DFT results

Sc2GaO6B (#12), temperature: 300; Boltzmann equation in r²SCAN; isotropic average of the lattice thermal conductivity tensor at 300 K (Boltzmann transport, r2SCAN meta-GGA): 8.18 W/m·K
Bi2LuO4I (#123); Boltzmann equation in r²SCAN; isotropic average of the lattice thermal conductivity tensor at 300 K (Boltzmann transport, r2SCAN meta-GGA): 4.80 W/m·K
double perovskite TaGaCa2O6, temperature: 300, grain: 20; Boltzmann equation in r²SCAN; isotropic average of the lattice thermal conductivity tensor at 300 K (Boltzmann transport, r2SCAN meta-GGA): 5.60 W/m·K; minimum principal component of κ_ph(300 K) from the BTE at the r²SCAN level: 5.24 W/m·K; highest-to-lowest directional ratio of lattice thermal conductivity κ_l at 300 K obtained by solving the BTE with r2SCAN force constants: 1.13; mean relative phonon linewidth at 300 K (BTE, r2SCAN): 2.2 %; fractional contribution of intermode tunnelling to κ_ph at T = 300 K from the phonon Boltzmann equation in r2SCAN: 11 %; lattice contribution to the thermal conductivity κ_lat (300 K, 20 nm grains, r2SCAN): 2.9 W/m·K
KRhO2 (R-3m), temperature: 300, grain: 20; Boltzmann equation in r²SCAN; isotropic average of the lattice thermal conductivity tensor at 300 K (Boltzmann transport, r2SCAN meta-GGA): 34.78 W/m·K; minimum principal component of κ_ph(300 K) from the BTE at the r²SCAN level: 11.74 W/m·K; highest-to-lowest directional ratio of lattice thermal conductivity κ_l at 300 K obtained by solving the BTE with r2SCAN force constants: 3.94; mean relative phonon linewidth at 300 K (BTE, r2SCAN): 0.5 %; fractional contribution of intermode tunnelling to κ_ph at T = 300 K from the phonon Boltzmann equation in r2SCAN: 0.0 %; lattice contribution to the thermal conductivity κ_lat (300 K, 20 nm grains, r2SCAN): 11.6 W/m·K
HfCu2Tl2Se4 (#12), temperature: 300; Boltzmann equation in r²SCAN+rVV10; isotropic average of the lattice thermal conductivity tensor at 300 K (Boltzmann transport, r2SCAN meta-GGA): 0.81 W/m·K
Li3Y2Co9O18 (C2/m), temperature: 300; Boltzmann equation in r²SCAN; isotropic average of the lattice thermal conductivity tensor at 300 K (Boltzmann transport, r2SCAN meta-GGA): 19.67 W/m·K; lattice thermal conductivity along the least conductive direction at 300 K (r2SCAN): 5.59 W/m·K; r2SCAN anisotropy ratio (max/min) of the lattice thermal conductivity κ_L at 300 K: 5.3; mode-averaged phonon linewidth normalized by frequency at 300 K with the r2SCAN meta-GGA: 0.9 %; fractional contribution of intermode tunnelling to κ_ph at T = 300 K from the phonon Boltzmann equation in r2SCAN: 3 %
HgK4As2 (#166), temperature: 300; Boltzmann equation in r²SCAN+rVV10; isotropic average of the lattice thermal conductivity tensor at 300 K (Boltzmann transport, r2SCAN meta-GGA): 1.16 W/m·K
PtSnSe (Pca21); Boltzmann equation in r²SCAN; isotropic average of the lattice thermal conductivity tensor at 300 K (Boltzmann transport, r2SCAN meta-GGA): 9.77 W/m·K
1T-tin diselenide (#164), temperature: 300; Boltzmann equation in r²SCAN+rVV10; isotropic average of the lattice thermal conductivity tensor at 300 K (Boltzmann transport, r2SCAN meta-GGA): 7.00 W/m·K; minimum principal component of κ_ph(300 K) from the BTE at the r²SCAN level: 1.53 W/m·K; κ_lat anisotropy (most conductive over least conductive direction) at T = 300 K in r2SCAN with a dispersion correction: 6.4; mode-averaged phonon linewidth normalized by frequency at 300 K in r2SCAN with van der Waals corrections: 1.5 %; fractional contribution of intermode tunnelling to κ_ph at T = 300 K from the phonon Boltzmann equation in r2SCAN: 1 %; vs lab value: thermal conductivity = 0.9 W/(m K) (single crystal, along c, 300 K, laser flash)
Zn3Y2P4 (#194), temperature: 300; Boltzmann equation in r²SCAN; isotropic average of the lattice thermal conductivity tensor at 300 K (Boltzmann transport, r2SCAN meta-GGA): 6.85 W/m·K; lattice thermal conductivity along the least conductive direction at 300 K (r2SCAN): 2.52 W/m·K; r2SCAN anisotropy ratio (max/min) of the lattice thermal conductivity κ_L at 300 K: 3.6; mode-averaged phonon linewidth normalized by frequency at 300 K with the r2SCAN meta-GGA: 1.5 %; fractional contribution of intermode tunnelling to κ_ph at T = 300 K from the phonon Boltzmann equation in r2SCAN: 2 %
PdBeF4 (#82), temperature: 300; Boltzmann equation in r²SCAN; isotropic average of the lattice thermal conductivity tensor at 300 K (Boltzmann transport, r2SCAN meta-GGA): 8.13 W/m·K
PdPS (Pbcn), temperature: 300; Boltzmann equation in r²SCAN+rVV10; isotropic average of the lattice thermal conductivity tensor at 300 K (Boltzmann transport, r2SCAN meta-GGA): 22.04 W/m·K; minimum principal component of κ_ph(300 K) from the BTE at the r²SCAN level: 3.57 W/m·K; κ_lat anisotropy (most conductive over least conductive direction) at T = 300 K in r2SCAN with a dispersion correction: 9.4; mode-averaged phonon linewidth normalized by frequency at 300 K in r2SCAN with van der Waals corrections: 0.6 %; fractional contribution of intermode tunnelling to κ_ph at T = 300 K from the phonon Boltzmann equation in r2SCAN: 0.0 %
ThLa2O4I2 (#139), temperature: 300; Boltzmann equation in r²SCAN+D4; isotropic average of the lattice thermal conductivity tensor at 300 K (Boltzmann transport, r2SCAN meta-GGA): 5.88 W/m·K
Pd2RbCsTe4 (#13); Boltzmann equation in r²SCAN+rVV10; isotropic average of the lattice thermal conductivity tensor at 300 K (Boltzmann transport, r2SCAN meta-GGA): 0.32 W/m·K; minimum principal component of κ_ph(300 K) from the BTE at the r²SCAN level: 0.21 W/m·K; coherence fraction κ_C/(κ_P + κ_C) at 300 K in vdW-corrected r2SCAN: 32 %; mode-averaged phonon linewidth normalized by frequency at 300 K in r2SCAN with van der Waals corrections: 4.7 %; highest-to-lowest directional ratio of lattice thermal conductivity κ_l at 300 K obtained by solving the BTE with r2SCAN force constants: 2.02
arsenopyrite-type RuSbTe (P21/c), temperature: 300; Boltzmann equation in r²SCAN; isotropic average of the lattice thermal conductivity tensor at 300 K (Boltzmann transport, r2SCAN meta-GGA): 17.73 W/m·K; fractional contribution of intermode tunnelling to κ_ph at T = 300 K from the phonon Boltzmann equation in r2SCAN: 1 %
Tm2KPS2 (#164), temperature: 300; Boltzmann equation in r²SCAN; isotropic average of the lattice thermal conductivity tensor at 300 K (Boltzmann transport, r2SCAN meta-GGA): 5.33 W/m·K; lattice thermal conductivity along the least conductive direction at 300 K (r2SCAN): 2.38 W/m·K; r2SCAN anisotropy ratio (max/min) of the lattice thermal conductivity κ_L at 300 K: 2.9; mode-averaged phonon linewidth normalized by frequency at 300 K with the r2SCAN meta-GGA: 1.2 %; fractional contribution of intermode tunnelling to κ_ph at T = 300 K from the phonon Boltzmann equation in r2SCAN: 2 %